EuCuP (P63/mmc): theory against experiment

Lattice constant a. Calculations give 3.952 Å with DFT (LDA) and 4.052 Å with DFT-PBE. In the lab it is 4.12 Å (300 K, powder XRD), 4.123 Å and 4.11 Å (15 K, powder XRD).

Curie temperature. Calculations give 45 K with r²SCAN+U. In the lab it is 31 K (for Eu, roughly, of the Eu moments, from the specific heat, on a single crystal).

Lattice constant c. Calculations give 7.941 Å with DFT (LDA) and 8.212 Å with DFT-PBE. Measurements give 8.16 Å (15 K, powder XRD), 8.194 Å (300 K, powder XRD) and 8.2 Å.